Simulation summary

* NbLi [Pm-3m]: PET-OMat-S (machine-learned potential) formation energy from the elements 0.61 eV/atom
* Au3Cu3Sn5Bi [P3m1], +2.4% isotropic strain within the (0001) plane: DFT (r2SCAN) cell parameter a 4.400 Å, c 15.72 Å, calculated density 9.979 g/cm³, avg. NN distance rNN 2.700 Å, minimum first-shell distance around Bi 2.836 Å, distance from Bi to its farthest first-shell neighbor 2.837 Å
* ThCr2Si2-type BaFe2As2, [001] axis strained uniaxially by -1.6%: PET-OMat-S (machine-learned potential) atomic volume 20.0 Å3/atom [expt.: unstrained BaFe2As2 (I4/mmm): volume = 20.43 Å³/atom (293 K, diffraction)]
* GaAlN2 [P3m1], P3m1 order with 17% unlike pairs: DFT-PBEsol energy measured from that of the P3m1 ordering with an unlike-pair fraction of 33% -1.221 meV per atom
* HfMoO5 [Pm]: DFT-PBEsol (remark: doubtful) electron effective mass 0.77 m_0
* ordered NiGe0.5Si0.5 [Pmc21], [100] axis strained uniaxially by -1.5%: DFT-PBEsol density of states within about 0.2 eV of the Fermi energy 0.293 states/eV per atom, ΔE vs. the undeformed cell 0.796 meV per atom, axial stress under uniaxial loading (tensile positive) -1.487 GPa
* MgS [P63mc], +3% biaxial strain in the (0001) plane, other dimensions held: DFT-PBEsol electron effective mass 0.25 m_0
* SrMg [Pm-3m], under 1 GPa pressure: DFT-PBE (remark: without LO-TO splitting) highest optical phonon frequency at Γ 176 1/cm
* VMoGeSi3 [Amm2]: DFT-PBEsol atomic volume 13.3 Å3/atom
* CdSn2O5 [Cmcm], ε_biax = -4.5% in the (001) plane, all other strains zero: PBE0 computed bandgap energy 3.23 eV
* ordered Cd0.5Hg0.5S0.75Se0.25 [P3m1]: MACE-MPA-0 (machine-learned potential) atomic volume 27.7 Å3/atom
* MgCd2SSe2 [P-3m1]: DFT-PBE min. optical phonon freq. at Γ (imag. as negative) 42.86 1/cm
* KHF2 [I4/mcm], [100] axis strained uniaxially by -0.75%: PET-OMat-S+D3(BJ) (machine-learned potential) ΔE vs. the undeformed cell 0.095 meV per atom, axial stress under uniaxial loading (tensile positive) -0.300 GPa
* ordered ZrS1.5Te0.5 [P3m1]: PBE+rVV10L density of states within about 0.2 eV of the Fermi energy 0.521 states/eV per atom
* BiRuLa2O6 [R3]: DFT-PBE minimum first-shell distance around La 2.378 Å, distance from La to its farthest first-shell neighbor 2.552 Å
* ordered Li3OCl0.5Br0.5 [P4/mmm], ε_biax = +2% in the (001) plane, all other strains zero: DFT (r2SCAN) (remark: doubtful) electron effective mass 0.45 m_0
* Re2SeMoO12 [P4mm]: SevenNet-0 (machine-learned potential) (remark: without LO-TO splitting) highest optical phonon frequency at Γ 1022 1/cm
* In2GaN3 [P-3m1], +2.25% isotropic strain within the (10-10) plane: DFT (LDA) atomic volume 11.6 Å3/atom
* RbMg2AsSe [I-4m2], ε_biax = -1.5% in the (001) plane, all other strains zero: hybrid DFT (HSE06) computed bandgap energy 1.45 eV
* NbMoSe2S2 [P3m1], [1-100] axis strained uniaxially by -1.5%: rev-vdW-DF2 computed bandgap energy 0.00 eV
* HgCuBr2 [P-4m2]: PBE+D3(BJ) calculated density 6.833 g/cm³, avg. NN distance rNN 2.833 Å, cell parameter a 3.992 Å, c 6.466 Å, avg. NN distance at the Hg site (8 neighbors) 2.833 Å
* ordered Ga0.75Al0.25P0.5Sb0.5 [P3m1], fixed Ga3AlP2As2 cell: optB88-vdW density of states within about 0.2 eV of the Fermi energy 0.085 states/eV per atom
* w-BN [P63mc], +2% uniaxial strain along [0001]: DFT-PBEsol min. optical phonon freq. at Γ (imag. as negative) 465.6 1/cm, mean clamped-ion dielectric constant 4.678 [expt.: unstrained BN (cubic, F-43m): electronic permittivity = 4.5 (300 K)]
* Hg2SSe [R-3m]: DFT (LDA) polycrystalline shear wave velocity 1.719 km/s, elastic Debye temperature θD 208.7 K
* ordered Ga0.75Al0.25N [Pm], -2.25% isotropic strain within the (001) plane: HSE06@PBE computed smallest valence-to-conduction band gap at the same k-point 3.901 eV [expt.: Ga0.75Al0.25N (alloy, P63mc): band gap = 3.95 eV (film, 106 nm, 300 K, spectroscopic ellipsometry)]
* 2H-WSe2 [P63/mmc]: PBE+D3(BJ) atomic volume 19.9 Å3/atom [expt.: volume = 20.15 Å³/atom (diffraction)]
* ScIn2AlO6 [Cm], -2% isotropic strain within the (010) plane: DFT (LDA) cell parameter a 11.24 Å, lattice parameter b 3.155 Å, c 6.480 Å, calculated density 5.937 g/cm³, avg. NN distance rNN 1.942 Å, minimum first-shell distance around Sc 1.900 Å
* spinel CoNi2S4 [Fd-3m], +2.4% biaxial strain in the (001) plane, other dimensions held: PET-OMAD-S (machine-learned potential) ΔE vs. the undeformed cell 17.32 meV per atom, half-trace of the in-plane stress tensor (compression negative) 7.417 GPa
* ordered Cd0.2Zn0.8Se [I-4m2], -2% isotropic strain within the (100) plane: Stillinger-Weber (force field) atomic volume 23.1 Å3/atom
* rock salt VN: DFT (r2SCAN) atomic volume 8.7 Å3/atom [expt.: volume = 8.79 Å³/atom (diffraction)]
* KNa2SbCl6 [P4/m]: PBE+D3(BJ) atomic volume 30.8 Å3/atom
* WO2Cl2 [Pmc21]: rev-vdW-DF2 atomic volume 23.7 Å3/atom